Compound & Space group & Case & Theory & Volume [Å³/atom] & measured \\
\hline
MoSe2 & P4_2/mnm & - & SCAN & 21.3 & - \\
ZrMn6Ge6 & P6/mmm & spins 120° order & rVV10 & 14.6 & ZrMn6Ge6 (P6/mmm): volume = 14.27 Å³/atom (diffraction) \\